Simulation summary

Formula & Space group & Method & Average volume per atom [A^3/atom] & experiment \\
\hline
SrSc₂S₄ & Pnma & r2SCAN+rVV10 & 21 & volume 21.44 Å³/atom (diffraction) \\
Ca₃LaIn₄ & R-3m & r2SCAN meta-GGA & 29 & - \\
PbFCl-type NdSeF & - & r2SCAN+D4 & 19 & - \\
Cs₆HfS₄ & P6₃mc & r2SCAN+rVV10 & 40 & - \\
WMo₂NiB₃ & Cmcm & DFT-LDA & 10 & - \\
Na₆CdGe₂ & C2/m & r2SCAN meta-GGA & 26 & - \\
Lu₂ZrO₅ & C2/c & r2SCAN meta-GGA & 14 & - \\
Hf₃Pd₄ & R-3 & r2SCAN meta-GGA & 18 & - \\